{"formula": "M'-type LuTaO4", "xc": "SevenNet-0 (machine-learned potential)", "remark": "doubtful: this method may have relaxed the cell to another structure than the given one", "V/N [Å³ per atom]": 12.6, "expt.": "volume = 11.92 Å³/atom (diffraction)"}
{"formula": "tetragonal LuBiGa2O6 (lutetium bismuth gallium oxide)", "sg": "P4/mmm", "xc": "r²SCAN", "remark": "doubtful", "orientationally averaged effective hole mass (harmonic average) [m₀]": 1.858}
{"formula": "orthorhombic CsYCdSe3 (cesium yttrium cadmium selenide)", "sg": "Cmcm", "case": "(010) biaxial strain, ε = -2%", "xc": "HSE06@PBE", "calculated bandgap [eV]": 2.91, "expt.": "CsYCdSe3 (Cmcm): optical gap = 2.54 eV (for light along the 11.1 Å axis, at an unstated temperature, by optical absorption, on a single crystal)"}
{"formula": "Sr2PbRuO6", "sg": "I4/m", "xc": "SCAN", "magnetization M [μB per atom]": 0.00}
{"formula": "rhombohedral InGaAsP", "sg": "R3m", "xc": "GGA-PBE", "V/N [Å³ per atom]": 25.1}
{"formula": "orthorhombic BaTiO3", "case": "(001) biaxial strain, ε = +3%", "xc": "MACE-MPA-0 (machine-learned potential)", "V/N [Å³ per atom]": 14.1, "expt.": "unstrained BaTiO3 (Amm2): volume = 12.87 Å³/atom (diffraction)"}
{"formula": "Li2TaNbO6", "sg": "R3", "case": "at 4 GPa", "xc": "r²SCAN", "remark": "doubtful", "me* [m₀]": 1.20}
{"formula": "Ca3NP", "sg": "Pm-3m", "xc": "PBE0@PBE", "calculated minimum direct energy gap [eV]": 2.532}
{"formula": "monoclinic GaAl4P5 (gallium aluminum phosphide)", "sg": "Cm", "case": "(001) biaxial strain, ε = +1%", "xc": "GGA-PBEsol", "V/N [Å³ per atom]": 20.6}
{"formula": "trigonal Ga4TeSeS2", "sg": "P3m1", "xc": "PBE+D3(BJ)", "V/N [Å³ per atom]": 24.4}
{"formula": "cubic Hg4Te3Se", "sg": "P-43m", "xc": "LDA", "remark": "doubtful", "longitudinal sound velocity vl (polycrystalline) [km/s]": 2.813, "polycrystalline shear wave velocity [km/s]": 1.190, "Debye temperature (elastic) [K]": 125.6}
{"formula": "2H-LiNbS2", "sg": "P63/mmc", "case": "-3.6% uniaxial strain along [11-20], other dimensions held", "xc": "HSE", "calculated minimum direct energy gap [eV]": 2.212}
{"formula": "monoclinic ScGaAl2N4 (scandium gallium aluminum nitride)", "sg": "Cm", "case": "under uniaxial strain of -1.5% in the [010] direction", "xc": "GGA-PBE", "orientationally averaged effective hole mass (harmonic average) [m₀]": 1.250, "elastic strain energy [meV/atom]": 2.054, "uniaxial tensile stress (negative in compression) [GPa]": -3.760}
{"formula": "orthorhombic Ni5AuSn2 intermetallic", "sg": "Amm2", "case": "[010] axis strained by -4.5%, remaining dimensions unchanged", "xc": "PET-OMat-S (machine-learned potential)", "elastic strain energy [meV/atom]": 22.84, "uniaxial tensile stress (negative in compression) [GPa]": -12.69}
{"formula": "tetragonal Fe6GaSi (iron gallium silicide)", "sg": "P4/mmm", "case": "10 GPa", "xc": "GGA-PBE", "mean density of states in a window of roughly ±0.2 eV centred on EF [states/eV per atom]": 0.606, "DOS spin polarization near EF [%]": -37.59, "maximum site-projected spin moment [μB]": 2.281}
{"formula": "rhombohedral Mg2GeSiO6", "sg": "R3", "case": "(0001) biaxial strain, ε = -1.2%", "xc": "rigid-ion Morse (force field)", "elastic strain energy [meV/atom]": 4.352, "mean in-plane normal stress in the tension-positive convention [GPa]": -6.185}
{"formula": "trigonal Co3Al intermetallic", "sg": "P-3m1", "case": "under uniaxial strain of -1% in the [11-20] direction", "xc": "MACE-MPA-0 (machine-learned potential)", "V/N [Å³ per atom]": 11.6}
{"formula": "WTe2", "case": "sheet", "xc": "r2SCAN+rVV10", "average two-dimensional elastic modulus E2D [N/m]": 94.96}
{"formula": "Nb3VCN3", "sg": "Pmm2", "case": "+2% uniaxial strain along [010]", "xc": "r²SCAN", "calculated bandgap [eV]": 0.00}
{"formula": "cubic La2FeZrS6 (lanthanum iron zirconium sulfide)", "sg": "Fm-3m", "xc": "SevenNet-0 (machine-learned potential)", "V/N [Å³ per atom]": 20.6}
{"formula": "TiTa2Nb2N5", "sg": "R3m", "xc": "GGA-PBE", "mean density of states in a window of roughly ±0.2 eV centred on EF [states/eV per atom]": 0.459}
{"formula": "rhombohedral Cd2SeTe", "sg": "R-3m", "xc": "r²SCAN", "V/N [Å³ per atom]": 25.5}
{"formula": "AuCu3-type ScIn3", "xc": "GGA-PBEsol", "V/N [Å³ per atom]": 22.1, "expt.": "volume = 22.18 Å³/atom (diffraction)"}
{"formula": "tetragonal Ba2TiTaO6 (barium titanium tantalum oxide)", "sg": "P4/mmm", "xc": "MACE-MPA-0 (machine-learned potential)", "polycrystalline shear modulus in the Voigt-Reuss-Hill approximation [GPa]": 86.66, "Young's modulus (Voigt–Reuss–Hill average) [GPa]": 216.9, "C11 [GPa]": 292.1, "C12 [GPa]": 99.23, "C13 [GPa]": 87.55, "C33 [GPa]": 200.1}
{"formula": "rhombohedral PbSnBr6 (lead tin bromide)", "sg": "R3", "xc": "PET-OMat-S+D3(BJ) (machine-learned potential)", "C44 [GPa]": 5.89, "νH": 0.298}
{"formula": "trigonal Ge2InGaTe5", "sg": "P3m1", "xc": "rev-vdW-DF2", "V/N [Å³ per atom]": 28.3}
{"formula": "fluorite-type SiO2", "xc": "LDA", "calculated bandgap [eV]": 1.84, "expt.": "SiO2 (amorphous, fused silica): band gap = 9.0 eV (298 K)"}
{"formula": "TaSnC2", "sg": "P-4m2", "xc": "GGA-PBEsol", "calculated bandgap [eV]": 0.00}
{"formula": "orthorhombic BePbF4 (beryllium lead fluoride)", "sg": "Pnma", "case": "2 GPa", "xc": "LDA", "remark": "doubtful", "orientationally averaged effective hole mass (harmonic average) [m₀]": 4.632}
{"formula": "ZrSnS4 (zirconium tin sulfide)", "case": "2D sheet, in-plane uniaxial ε = +2.4%, ⊥ shortest lattice translation", "xc": "HSE06@PBE", "ionization energy [eV]": 7.17}
{"formula": "orthorhombic InGa2P3 (indium gallium phosphide)", "sg": "Imm2", "case": "4 GPa", "xc": "GGA-PBEsol", "lattice parameter a [angstrom]": 3.874, "b-axis length [angstrom]": 11.65, "unit-cell parameter c [angstrom]": 5.512, "density [g cm⁻³]": 4.634, "average nearest-neighbour interatomic distance [angstrom]": 2.345, "minimum first-shell distance around Ga [angstrom]": 2.317}
{"formula": "trigonal Sn4TiS2Se8", "sg": "P3m1", "xc": "rev-vdW-DF2", "density [g cm⁻³]": 5.429, "average nearest-neighbour interatomic distance [angstrom]": 2.671, "lattice parameter a [angstrom]": 3.774, "unit-cell parameter c [angstrom]": 30.21, "average distance from the Ti site to its 6 nearest neighbors [angstrom]": 2.564}